[DFT (PBEsol)] Mg₂Pd₆B (Fm-3m, #225): a-axis lattice constant = 8.009 Å, volumetric mass density = 9.023 g cm⁻³, average nearest-neighbor distance = 2.229 Å
[mBEEF] cubic SrTiO₃ (Pm-3m, #221), +2.4% biaxial strain in the (111) plane: calculated bandgap energy = 2.12 eV; vs measured: unstrained SrTiO3 (Pm-3m): band gap = 3.2 eV (298 K)
[DFT (PBEsol)] Ni₃AuCu₂Sn₂ (Amm2, #38): V/N = 13.9 Å³ per atom
[DFT (PBEsol)] Ta₅VCo₁₀ (Immm, #71): net spin moment = 0.08 μB per atom
[HSE06 hybrid DFT] Be3Cd3SeTe5 (P3m1): V/N = 27.5 Å³ per atom
[r2SCAN meta-GGA] Fe₂Al₉ (P2₁/c, #14): calculated bandgap energy = 0.00 eV
[r2SCAN meta-GGA] Al₂TeSe₂ (P1, #1): V/N = 27.8 Å³ per atom
[HSE06 hybrid DFT] SrPbHf₂O₆ (Imm2, #44), +1.5% biaxial strain in the (100) plane, other dimensions held: average nearest-neighbor distance = 2.173 Å, shortest center-to-vertex distance in the O coordination polyhedron = 2.069 Å, d_max from O to its first coordination shell = 2.108 Å
[PBEsol+SOC] Mn4NO (I41md) (remark: not the ground state): net spin moment = 1.38 μB per atom
[revTPSS] Ti₄InPbN₂ (P-6m2, #187), -3.6% biaxial strain in the (0001) plane, other dimensions held: density of electronic states g(E) within roughly 0.2 eV on either side of the Fermi level = 0.595 states/eV per atom
[r2SCAN meta-GGA] LaGe (P63/mmc), started as NiAs type: density of electronic states g(E) within roughly 0.2 eV on either side of the Fermi level = 1.172 states/eV per atom, relative total energy (Cmcm phase taken as zero) = 368.8 meV atom⁻¹
[optB86b-vdW] AgGaSe2 (P-4m2): V/N = 25.0 Å³ per atom; vs measured: AgGaSe2 (I-42d): volume = 24.42 Å³/atom (diffraction)
[HSE06 hybrid DFT] Ti₄Si₂SnPb (P2/m, #10): V/N = 18.7 Å³ per atom
[r2SCAN meta-GGA] Fe₈Al₂Si (C2/m, #12), spins ferromagnetic: net spin moment = 1.60 μB per atom
[PBEsol0] Cs₄ZnCdSb₂H₂ (Pm, #6), +1% uniaxial strain along [001], other dimensions held: calculated smallest valence-to-conduction band gap at the same k-point = 2.518 eV
[r2SCAN meta-GGA] Hg₂SnGeP₄ (I-4, #82): calculated bandgap energy = 0.18 eV
[DFT-LDA] CuAl2-type Cr₂B, +2% biaxial strain in the (001) plane, other dimensions held: density of electronic states g(E) within roughly 0.2 eV on either side of the Fermi level = 0.978 states/eV per atom
[DFT (PBEsol)] ScCu₃AlO₆ (R3m, #160): V/N = 10.9 Å³ per atom
[r2SCAN meta-GGA] NbIrCo (P6₃/mmc, #194): V/N = 13.8 Å³ per atom
[DFT (PBEsol)] NaMgSbI6 (P312): E_f = -0.97 eV per atom
[HSE06+D3] C₉H₁₁NO₃ (P1, #1): calculated bandgap energy = 4.68 eV
[r2SCAN meta-GGA] Mg₄ZnSSe₄ (P1, #1), -2% uniaxial strain along [001]: mh* (harmonic average over directions) = 0.598 m_0, E_strained − E_unstrained = 1.743 meV atom⁻¹, applied uniaxial stress (σ > 0 for tension) = -1.086 GPa
[r2SCAN meta-GGA] LiAgNaTaTe₄ (P222, #16), on the lattice of LiAgCuTaTe4: average nearest-neighbor distance = 2.675 Å, Na-site bond length averaged over the 4 nearest neighbours = 2.801 Å
[M08-HX] Sr₂TeSe₂ (I4/mmm, #139), at 3 GPa: calculated smallest valence-to-conduction band gap at the same k-point = 4.518 eV